DFT results

La2MgGeO6 (space group R-3, rhombohedral)
functional: HSE06 hybrid DFT
theoretical minimum direct band gap: 6.08 eV

SrTi2Nb2O6 (space group P4/mmm)
functional: r2SCAN meta-GGA
phonon mean free path at 50% cumulative lattice thermal conductivity at 300 K (BTE, r2SCAN): 8.3 nm
4-phonon to total scattering rate ratio for heat-carrying modes (phonon BTE, r2SCAN, 300 K): 15.8 %

monoclinic HfO2 (space group P21/c)
functional: r²SCAN, Reuss's bound at 300 K
B_R (300 K, r2SCAN): 200.7 GPa
expt.: bulk modulus 195 GPa (X-ray diffraction under pressure)

Ca8PbBi5 (space group I-4)
functional: r²SCAN+rVV10
shear modulus of elasticity: 21 GPa
Young's modulus: 53 GPa

ordered Ga0.2Al0.8Sb (space group R3m, rhombohedral)
functional: r²SCAN+rVV10
shear modulus of elasticity: 33 GPa
Young's modulus: 82 GPa

Sc3Co2In4 (space group P-6, hexagonal)
functional: r²SCAN+DMFT at 600 K with a fixed double counting
relative resistivity variation (assumed scattering rate 1/τ → 0.1/τ): 75 %

Zr2Mo2C3 (space group R-3m)
functional: r2SCAN meta-GGA
average interband ε_2 from 800 to 2500 nm: 27.0
average 700–1350 nm optical absorption per particle volume for a small spherical nanoparticle in water: 6.9 μm² per μm³
average 400–700 nm optical absorption per particle volume for a small spherical nanoparticle in water: 12.1 μm² per μm³

Zr2Ir3Si5 (space group Ibam, orthorhombic)
functional: r2SCAN meta-GGA
ω_p,min over all directions: 1.78 eV
largest principal value of the plasma frequency tensor: 3.22 eV
plasma energy along the a direction: 1.78 eV
ħω_p,b: 3.22 eV
ω_p,c: 2.32 eV
√⟨v_F²⟩: 4.12 10⁵ m/s

CaSnO3 (space group Pnma)
functional: ensemble Monte Carlo (on r²SCAN's valleys corrected by HSE06)
electron peak velocity v_peak: 2.02 10⁷ cm/s
field E at which electron v_d reaches 90% of v_max: 460 kV/cm
μ_e along the field (Monte Carlo): 110 cm²/(V s)
ensemble-averaged electron energy at a field strength of 300 kV/cm: 0.085 eV
transient electron drift velocity averaged over the initial 50 nm at 300 kV/cm: 1.35 10⁷ cm/s
v_drift (electrons, F = 300 kV/cm): 1.39 10⁷ cm/s

Sr2Ir3Ga9 (space group C2/c, monoclinic)
functional: r²SCAN, from the optical spectrum
plasma frequency ω_p of the free electrons: 3.17 eV

LiRhPb4 (space group I4/mcm)
functional: r²SCAN+rVV10
second-largest principal plasma energy ħω_p as a fraction of the largest: 0.78
flat-surface solar absorptance: 35 %
daylight transmittance at a film thickness of 10 nm: 19 %
LSPR quality factor −ε′/ε″ (λ = 1550 nm): 0.15
reflectance R at λ = 1550 nm: 71 %
reflectance difference between polarizations at 1550 nm: 18 points

ZrSnTe4 (space group Cmc2_1, orthorhombic), temperature: 300
functional: Boltzmann equation in the hybrid HSE06+D3
remark: relaxed again to a volume 10% smaller than its try's
average phonon linewidth as a percentage of frequency at 300 K from a BTE calculation at the HSE06 level: 1.39 %
off-diagonal fraction κ_OD/κ_L at 300 K from phonon Boltzmann transport at the HSE06 level: 1.93 %

Cu4ZrTe4 (space group I-42m, tetragonal)
functional: r2SCAN meta-GGA
atomic volume: 25 Å³/atom

Mg2AsN3 (space group Cmc2_1, orthorhombic)
functional: r2SCAN meta-GGA
r2SCAN electronic dielectric constant: 4.37

Ba2MnS3 (space group Pnma), temperature: 300
functional: Boltzmann equation in PBEsol
phonon ⟨Γ/ω⟩ at 300 K (PBEsol, BTE): 1.86 %
relative contribution of phonon coherences to the lattice thermal conductivity at 300 K (BTE, PBEsol): 6.02 %

CaB2C6 (space group Fmm2, orthorhombic)
functional: r²SCAN+rVV10
r2SCAN-BTE phonon thermal conductivity at 300 K, maximised over all directions: 79.88 W/mK